Computed values

Ti-Ni-Ag-Al compound TiNiAgAl (space group F4̄3m)
functional: r²SCAN
density: 6.994 g/cm³
mean distance to the nearest neighbour: 2.650 Å
lattice constant a: 6.120 Å
mean distance from the Ni site to its 12 nearest neighbours: 2.787 Å

hexagonal zinc selenide
functional: r²SCAN
density: 5.266 g/cm³
mean distance to the nearest neighbour: 2.453 Å
lattice constant a: 3.999 Å
lattice constant c: 6.571 Å
shortest distance from Zn to another atom: 2.453 Å
measured: density = 5.26 g/cm³ (wurtzite, 300 K), a = 4.003, c = 6.54 Å (single crystal)